Benchmark for Ag6Mo10O33 (P-1)

### Density
| source | value | notes |
|---|---|---|
| experiment | 5.26 g/cm³ | single crystal, X-ray density |
| r²SCAN | 5.44 g/cm³ | calculated |
| r2SCAN+rVV10 | 5.57 g/cm³ | calculated |

### Static dielectric constant
| source | value | notes |
|---|---|---|
| experiment | 14 | ceramic, microwave frequency, sintered at 500 °C |
| r2SCAN+D4 | 17.5 | calculated |
| r2SCANh | 19.7 | calculated |
| r2SCAN+rVV10 | 16.3 | calculated |
| r²SCAN | 19.1 | calculated |
| r2SCAN+D3 | 17.1 | calculated |

### Volume
| source | value | notes |
|---|---|---|
| experiment | 13.71 Å³/atom | diffraction |
| HSE06+D3 | 13.18 Å³/atom | calculated |
| r2SCAN0 | 13.29 Å³/atom | calculated |
| r2SCAN+rVV10 | 12.98 Å³/atom | calculated |
| r2SCAN+D3 | 13.09 Å³/atom | calculated |
| PBE+D3 | 13.52 Å³/atom | calculated |
| r²SCAN | 13.31 Å³/atom | calculated |
| r2SCANh | 13.3 Å³/atom | calculated |
| r2SCAN+D4 | 13.1 Å³/atom | calculated |